When Sc4NiCu2Ga [R-3m] is calculated with r2SCAN meta-GGA, the a-axis lattice constant is 4.588 angstrom, the c-axis lattice parameter is 22.42 angstrom, the ρ_calc is 5.306 g/cm³, the average distance from each atom to its closest neighbor is 2.746 angstrom and the shortest interatomic distance is 2.688 angstrom. When MgSc4AgZn2 [R-3m] is calculated with r2SCAN meta-GGA, the a-axis lattice constant is 4.823 angstrom and the c-axis lattice parameter is 23.67 angstrom. When Mn2FePtNi2 [P4mm] is calculated with r2SCAN meta-GGA, the a-axis lattice constant is 2.794 angstrom, the c-axis lattice parameter is 9.913 angstrom, the ρ_calc is 10.26 g/cm³, the average distance from each atom to its closest neighbor is 2.540 angstrom and the shortest interatomic distance is 2.498 angstrom. When Pt2SSe2Te [P21] is calculated with r2SCAN+rVV10, the a-axis lattice constant is 5.686 angstrom, the unit cell dimension b is 8.542 angstrom, the c-axis lattice parameter is 5.877 angstrom and the lattice angle β of the conventional cell is 90.78 °. When Au2Mg4Ca [P4_2/mnm] is calculated with r2SCAN meta-GGA, the a-axis lattice constant is 8.297 angstrom and the c-axis lattice parameter is 4.458 angstrom. When Bi2Sb4SeTe8 [C2/m] is calculated with r2SCAN+D3(BJ), the a-axis lattice constant is 20.82 angstrom, the unit cell dimension b is 4.284 angstrom, the c-axis lattice parameter is 14.30 angstrom, the ρ_calc is 6.747 g/cm³, the average distance from each atom to its closest neighbor is 3.011 angstrom and the lattice angle β of the conventional cell is 129.3 °. When Zn substituting for Ti (11-fold site) in Ti [P6/mmm] (1 in 36) is calculated with r2SCAN meta-GGA, the a-axis lattice constant is 4.558 angstrom, the c-axis lattice parameter is 2.826 angstrom, the average bond length at the dopant site (11 nearest neighbors) is 2.837 angstrom and the ΔV/V (per-atom volumes) is -0.371 %. We ran DFT (PBEsol) on a Ga_Zn center (next to 8 Mg and 4 Zn) in Zn3Mg5 [C2/m] (substituted fraction x = 1/12) and found that its a-axis lattice constant is 6.203 angstrom, its unit cell dimension b is 6.176 angstrom, its c-axis lattice parameter is 8.387 angstrom, its average bond length at the dopant site (12 nearest neighbors) is 2.934 angstrom and its ΔV/V (per-atom volumes) is 0.543 %. When a Ti_Si center in Cu2MgSiS4 [Pmn2_1] (substituted fraction x = 1/4) is calculated with HSE06 hybrid DFT, the a-axis lattice constant is 7.606 angstrom, the unit cell dimension b is 6.494 angstrom, the c-axis lattice parameter is 6.225 angstrom, the average bond length at the dopant site (4 nearest neighbors) is 2.266 angstrom and the ΔV/V (per-atom volumes) is 1.294 %. We ran r2SCAN meta-GGA on BiInF6 [R-3] and found that its a-axis lattice constant is 5.522 angstrom and its c-axis lattice parameter is 15.39 angstrom. We ran DFT (PBEsol) on SnPd4Au [Pm] and found that its a-axis lattice constant is 2.998 angstrom, its unit cell dimension b is 4.547 angstrom, its c-axis lattice parameter is 7.121 angstrom, its ρ_calc is 12.97 g/cm³, its average distance from each atom to its closest neighbor is 2.731 angstrom and its mean interatomic distance between palladium and its 12 nearest neighbouring atoms is 2.826 angstrom. We ran HSE06 hybrid DFT on AGS [Pna2_1] and found that its a-axis lattice constant is 6.673 angstrom, its unit cell dimension b is 8.076 angstrom, its c-axis lattice parameter is 6.488 angstrom, its ρ_calc is 4.592 g/cm³, its average distance from each atom to its closest neighbor is 2.350 angstrom and its mean interatomic distance between sulfur and its 4 nearest neighbouring atoms is 2.430 angstrom. When AgGaS2 (Pna21) is measured, a = 6.577, b = 8.066, c = 6.451 Å (nanostructure, powder XRD, on the paper's own axes). When AgGaS2 (chalcopyrite, I-42d) is measured, the density is 4.72 g/cm³ (X-ray). When Pd4Zr3Sb4 [P1] is calculated with r2SCAN meta-GGA, the a-axis lattice constant is 4.194 angstrom, the unit cell dimension b is 6.902 angstrom and the c-axis lattice parameter is 7.987 angstrom. We ran r2SCAN meta-GGA on Hg3BeS2Te2 [Cm] and found that its a-axis lattice constant is 7.347 angstrom, its unit cell dimension b is 4.243 angstrom, its c-axis lattice parameter is 14.23 angstrom, its ρ_calc is 7.068 g/cm³, its average distance from each atom to its closest neighbor is 2.457 angstrom and its mean Be NN distance is 2.052 angstrom. When a Sc_W center (next to 2 S and 4 Se) in W2Ta2SSe7 [Pm] (substituted fraction x = 1/8) is calculated with r2SCAN+rVV10, the a-axis lattice constant is 5.863 angstrom, the unit cell dimension b is 3.393 angstrom, the c-axis lattice parameter is 12.91 angstrom, the average bond length at the dopant site (6 nearest neighbors) is 2.639 angstrom and the ΔV/V (per-atom volumes) is 1.540 %. When MnGeS4 [C2/m] is calculated with r2SCAN+rVV10, the a-axis lattice constant is 12.77 angstrom, the unit cell dimension b is 3.384 angstrom, the c-axis lattice parameter is 5.906 angstrom, the ρ_calc is 3.734 g/cm³, the average distance from each atom to its closest neighbor is 2.356 angstrom and the lattice angle β of the conventional cell is 117.0 °.